| Compound | Symmetry | System | Theory | Remark | Result | lab value |
|---|---|---|---|---|---|---|
| TaVO5 (tantalum vanadium oxide) | P4/n | (100) slab | PET-MAD, on structures that it relaxed and DFT didn't | on (100), O next to Ta, H to O | H2O dissociation final-state energy EFS (adjacent fragments, ML potential energies and geometries) -1.01 eV | - |
| Ni3CuC | Pm-3m | - | r2SCAN | - | volume 10.2 Å³/atom | - |
| CsSc16Hf6Te36 (cesium scandium hafnium telluride) | R3 | - | r2SCAN+rVV10 | - | E_f -1.26 eV atom⁻¹ | - |
| Sn2PbGeTe4 | R3m | - | r2SCAN+rVV10 | - | volume 31.2 Å³/atom | - |
| Y7N6F2 | R-3m | - | r2SCAN+rVV10 | - | magnetic moment 0.00 μB/atom | - |
| Na4MoO5 (sodium molybdenum oxide) | P-1 | - | r2SCAN | - | magnetic moment 0.00 μB/atom | - |
| PtGeSe | P213 | (302) surface | r2SCAN | - | surface energy γ 1.25 J/m2 | - |
| BeSiN2 | Pca2_1 | - | r2SCAN, averaged at 300 K, over all directions | - | ⟨mh*⟩ 1.18 m_0 | - |
| LiTaO3 (lithium tantalum oxide) | Pnna | - | HSE06 | - | calculated bandgap 4.71 eV | LiTaO3 (R3c): band gap 4.53 eV (powder, diffuse reflectance) |
| Sc2O2Te | C2/c | - | G0W0 with spin-orbit coupling | - | calculated bandgap 2.25 eV | - |
| Ta7WSi16 (tantalum tungsten silicide) | P3_121 | (01-12) slab | PBEsol | - | surface energy γ 2.43 J/m2 | - |
| NiTa2O6 (nickel tantalum oxide) | P4_2/mnm | ion: O, by: vacancy, directions: 3 | HSE06 (on a learned potential's structures, which DFT didn't relax again where its forces were small, with any size correction from that potential's own relaxations, and in HSE06's lattice) | here with no correction for the supercell's size | activation energy for oxygen migration in all three dimensions by the vacancy mechanism, calculated with HSE06 1.56 eV | - |
| Ti3SnO (titanium tin oxide) | Pm-3m | - | r2SCAN+rVV10 | - | E_f -1.32 eV atom⁻¹ | - |
| Cs2LuYSi2S8 | P21 | - | r2SCAN | - | density 3.71 g cm⁻³; formation energy with respect to competing phases 1 meV per atom; cohesive energy per atom 4.70 eV atom⁻¹ | - |
| Chevrel-phase Mo6PuSe8 | R-3 | - | r2SCAN | - | E_f -0.83 eV atom⁻¹ | - |
| HgZnGe2P4 | I-42m | - | HSE06 | - | E_f -0.10 eV atom⁻¹ | - |
| HfTaPb intermetallic | P4/nmm | - | r2SCAN | - | volume 23.7 Å³/atom | - |
| ScRu2Si2 (scandium ruthenium silicide) | I4/mmm | - | r2SCAN+rVV10 | - | density 6.47 g cm⁻³; formation energy with respect to competing phases 43 meV per atom; cohesive energy per atom 6.29 eV atom⁻¹; D(EF) 0.48 per eV per atom | - |
| Co16Al15B (cobalt aluminum boride) | Cmmm | - | r2SCAN | - | density 6.33 g cm⁻³; formation energy with respect to competing phases 52 meV per atom; cohesive energy per atom 4.71 eV atom⁻¹; D(EF) 0.17 per eV per atom | - |
| CrTeO6 | P21 | - | r2SCAN+rVV10 | - | magnetic moment 0.00 μB/atom | - |
| ordered In0.5Al0.5P | Pmc2_1 | - | the study of doping limits (r2SCAN, against HSE06's band edges) | - | p-type doping limit relative to the valence band maximum -0.43 eV; n-type Fermi-level pinning position below the conduction band edge -0.33 eV; higher of the two doping limits, each measured into the gap from its band edge -0.33 eV | - |
| Zr4CuAl7 intermetallic | P-3m1 | (11-20) slab | r2SCAN | - | work function φ 4.24 eV | - |
| WNi5Cu3 intermetallic | Amm2 | (001) slab | RPBE | - | E_ads(H) from RPBE -0.04 eV; OH adsorption energy (RPBE) 0.11 eV; RPBE adsorption energy difference ΔE_H − ΔE_OH -0.15 eV | - |
| Sc3HfP4 (scandium hafnium phosphide) | Cmmm | (201) slab | r2SCAN | - | work function φ 3.89 eV | - |